Calculated properties

We ran DFT-PBEsol on polar orthorhombic (Pca21) HfO2 with uncompensated vacancies on 4.69% of the O sites (stress-free, Hf32O61 cell) (remark: not checked against measurements) and found that its lattice parameter a is 5.228 Å, its b is 5.012 Å and its c is 5.011 Å.
We ran DFT-PBEsol on polar orthorhombic (Pca21) HfO2 with Si on 3.12% of the cation sites and uncompensated vacancies on 1.56% of the O sites (stress-free, one quasi-random Hf31SiO63 cell) (remark: not checked against measurements) and found that its lattice parameter a is 5.229 Å, its b is 5.000 Å and its c is 5.014 Å.
When the (10-10) 180° domain wall in wurtzite Al0.667Sc0.167Ga0.167N (zigzag inversion domain boundary (IDB*), single random configuration of 216 sites) is calculated with r2SCAN+rVV10, the monodomain lattice parameter a is 3.189 Å and the unit-cell parameter c in the single-domain state is 5.047 Å.
When D03 Cu3Al is calculated with DFT-PBEsol (remark: the lattice has imaginary phonons at 295 K in one or more functionals), the lattice parameter a is 5.7674 Å. Experiment gives it a = 5.832 Å (Fe3Al type (D0_3)).
We ran DFT-r2SCAN on w-GaN:Sb with Sb at 25% of cation sites (zero stress, one Ga36Sb12N48 special quasirandom structure (SQS)) (remark: not checked against measurements) and found that its lattice parameter a is 3.322 Å and its c is 5.307 Å.
We ran r2SCAN+rVV10 on perovskite SrHfO3 with 1 Al for Hf and 1 Ta for Hf in 8 formula units (lowest arrangement found, stress-free, space group P-1, pseudocubic axes a ≤ b ≤ c) (remark: not checked against measurements) and found that its lattice parameter a is 4.027 Å, its lattice constant b is 4.028 Å, its lattice constant c is 4.038 Å, its formula unit volume Vfu is 65.50 Å3, its average bond angle at the anions bridging octahedra is 162.1 ° and its largest deviation of α, β or γ from 90° is 0.1 °.
We ran DFT-PBEsol on half-Heusler MgPtSb and found that its lattice parameter a is 6.277 Å. When it is measured, a = 6.263 Å (filled zincblende type).
When wurtzite-type AlN with zinc substituted on 8.33% and titanium on 8.33% of the cation sites (zero stress, one Al40Zn4Ti4N48 special quasirandom structure (SQS)) is calculated with DFT-r2SCAN (remark: not checked against measurements), the lattice parameter a is 3.141 Å and the c is 4.996 Å.
We ran DFT-r2SCAN on In [I4/mmm] (body-centred tetragonal structure) (remark: in r2SCAN the structure is unstable, or nearly so, even before it's strained) and found that its lattice parameter a is 3.227 Å and its lattice constant c is 5.043 Å. As measured, In (I4/mmm) has a = 3.25, c = 4.95 Å (tetragonal, 298 K).
We ran r2SCAN+rVV10 on w-AlN:Sc with Sc at 33.3% of cation sites ((0001) growth plane, -1% biaxial strain, disorder represented by a single quasi-random Al32Sc16N48 supercell) (remark: not checked against measurements) and found that its lattice parameter a is 3.229 Å and its c is 5.058 Å.
We ran DFT (LDA) on cation-deficient wurtzite Al0.75Sc0.25N with 4.17% of cation sites vacant to compensate Hf on 12.5% of cation sites (zero stress, one Al28Sc12Hf6N48 special quasirandom structure (SQS)) (remark: not checked against measurements) and found that its lattice parameter a is 3.320 Å and its c is 4.734 Å.
We ran DFT-PBEsol on GaN:Y (16.7 cat%), layered hexagonal structure with the layers fixed flat (lattice-matched in plane to wurtzite (0001), biaxially strained by -1%, one SQS supercell (Ga40Y8N48)) (remark: not checked against measurements) and found that its lattice parameter a is 3.254 Å and its c is 5.299 Å.
We ran DFT-r2SCAN on wurtzite-type AlN with indium substituted on 12.5% and gadolinium on 12.5% of the cation sites (zero stress, one Al36In6Gd6N48 special quasirandom structure (SQS)) (remark: not checked against measurements) and found that its lattice parameter a is 3.252 Å and its c is 5.175 Å.
We ran DFT (LDA) on wurtzite-type AlN with magnesium substituted on 25% and tantalum on 12.5% of the cation sites ((0001) growth plane, -3% biaxial strain, disorder represented by a single quasi-random Al30Mg12Ta6N48 supercell) (remark: not checked against measurements) and found that its lattice parameter a is 3.105 Å and its c is 5.145 Å.
When cubic rocksalt (B1) GaN with zinc and hafnium substituting 4.17% and 4.17% of the cations, respectively (zero stress, one Ga44Zn2Hf2N48 special quasirandom structure (SQS)) is calculated with r2SCAN+rVV10 (remark: not checked against measurements), the lattice parameter a is 4.235 Å.
When zinc blende Ga0.75Sc0.25N with In on 12.5% of the cation sites (stress-free, one quasi-random Ga30Sc12In6N48 cell) is calculated with r2SCAN+rVV10 (remark: not checked against measurements), the lattice parameter a is 4.643 Å.
We ran DFT-r2SCAN on CaRh2P2 (calcium rhodium phosphide) [I4/mmm] and found that its lattice parameter a is 4.009 Å and its lattice constant c is 9.687 Å. Experiment gives it a = 4.018, c = 9.655 Å (ThCr2Si2-type collapsed tetragonal, single crystal, X-ray diffraction).
When zinc blende Al0.75Sc0.25N with Y on 4.17% of the cation sites (stress-free, one quasi-random Al34Sc12Y2N48 cell) is calculated with DFT-r2SCAN (remark: not checked against measurements), the lattice parameter a is 4.532 Å.
We ran RPBE on L10 PtZn and found that its lattice parameter a is 2.8988 Å and its lattice constant c is 3.560 Å. In experiments on it, a = 2.864, c = 3.51 Å (diffraction).
When wurtzite-type GaN with zinc substituted on 16.7% and silicon on 16.7% of the cation sites ((0001) growth plane, -2% biaxial strain, disorder represented by a single quasi-random Ga32Zn8Si8N48 supercell) is calculated with DFT-r2SCAN (remark: not checked against measurements), the lattice parameter a is 3.092 Å and the c is 5.190 Å.
When the Hf-Ni-Sn compound Hf2Ni2Sn [P42/mnm] is calculated with DFT-r2SCAN, the lattice parameter a is 7.018 Å and the lattice constant c is 6.744 Å. In experiments on Hf2Ni2Sn (P42/mnm), a = 7.031, c = 6.761 Å (single crystal, X-ray diffraction).
When Ca3Ti2O7 in the Ruddlesden-Popper structure ((001) film at -2% biaxial strain, space group Cmc21, the ideal Ruddlesden-Popper cell's axes a ≤ b) is calculated with r2SCAN+rVV10 (remark: not checked against measurements), the lattice parameter a is 3.747 Å, the lattice constant b is 3.747 Å, the lattice constant c is 19.770 Å, the formula unit volume Vfu is 138.80 Å3 and the average bond angle at the anions bridging octahedra is 155.6 °.
When rock-salt AlN with 18.8% Ge substitution and 6.25% compensating cation vacancies (both per cation site) (zero stress, one Al36Ge9N48 special quasirandom structure (SQS)) is calculated with DFT-r2SCAN (remark: not checked against measurements), the lattice parameter a is 4.067 Å.
When Mg,O-codoped wurtzite Al0.67Sc0.33N with 8.33% of the cation sites occupied by Mg and 8.33% of the anion sites by O (zero stress, one Al28Sc16Mg4N44O4 special quasirandom structure (SQS)) is calculated with DFT (LDA) (remark: not checked against measurements), the lattice parameter a is 3.279 Å and the c is 4.850 Å.
When zinc-blende-type Al0.83Sc0.17N alloyed with La at a cation fraction of 4.17% (zero stress, one Al38Sc8La2N48 special quasirandom structure (SQS)) is calculated with DFT-PBEsol (remark: not checked against measurements), the lattice parameter a is 4.502 Å.
We ran r2SCAN+rVV10 on rutile-phase TiO2 containing 1 Mg in place of Ti and 2 F in place of O per 8 formula units (lowest-energy configuration found, zero stress, space group C2/m, axes of the ideal rutile cell with a ≤ b) (remark: not checked against measurements) and found that its lattice parameter a is 4.613 Å, its lattice constant b is 4.613 Å, its lattice constant c is 2.959 Å, its formula unit volume Vfu is 31.47 Å3 and its largest deviation of α, β or γ from 90° is 1.3 °.
We ran DFT-r2SCAN on wurtzite AlN with Sc on 27.1% of the cation sites ((0001) film at +1% biaxial strain, one quasi-random Al35Sc13N48 cell) (remark: not checked against measurements) and found that its lattice parameter a is 3.264 Å and its c is 4.966 Å.
We ran DFT-PBEsol on wurtzite GaN with In on 4.17% of the cation sites (stress-free, one quasi-random Ga46In2N48 cell) (remark: not checked against measurements) and found that its lattice parameter a is 3.197 Å and its c is 5.208 Å.
We ran DFT-r2SCAN on AlN:B (16.7 cat%), layered hexagonal structure with the layers fixed flat (lattice-matched in plane to wurtzite (0001), biaxially strained by +1%, one SQS supercell (Al40B8N48)) (remark: not checked against measurements) and found that its lattice parameter a is 3.052 Å and its c is 4.724 Å.
When sphalerite-type AlN with Mg and V occupying 4.17% and 2.08% of the cation sublattice, respectively (zero stress, one Al45Mg2VN48 special quasirandom structure (SQS)) is calculated with DFT (LDA) (remark: not checked against measurements), the lattice parameter a is 4.357 Å.
We ran r2SCAN+rVV10 on layered hexagonal (held flat) Al0.75Sc0.25N with Gd on 8.33% of the cation sites (stress-free, one quasi-random Al32Sc12Gd4N48 cell) (remark: not checked against measurements) and found that its lattice parameter a is 3.457 Å and its c is 4.364 Å.
We ran DFT (LDA) on wurtzite GaN with Zn on 8.33% of the cation sites and Zr on 8.33% of the cation sites ((0001) film at 0% biaxial strain, one quasi-random Ga40Zn4Zr4N48 cell) (remark: not checked against measurements) and found that its lattice parameter a is 3.197 Å and its c is 5.156 Å.